Computed values

At the GFN1-xTB (tight binding) level, Ti5NbO12 in C2/m ((001) in-plane biaxial strain of -2.4%) shows a calculated band-gap energy of 0.0 eV.
In experiments on NbP (I41md), the band gap is 0 eV (a metal, no gap). According to HSE06, niobium phosphide in P63/mmc has a calculated band-gap energy of 0.0 eV.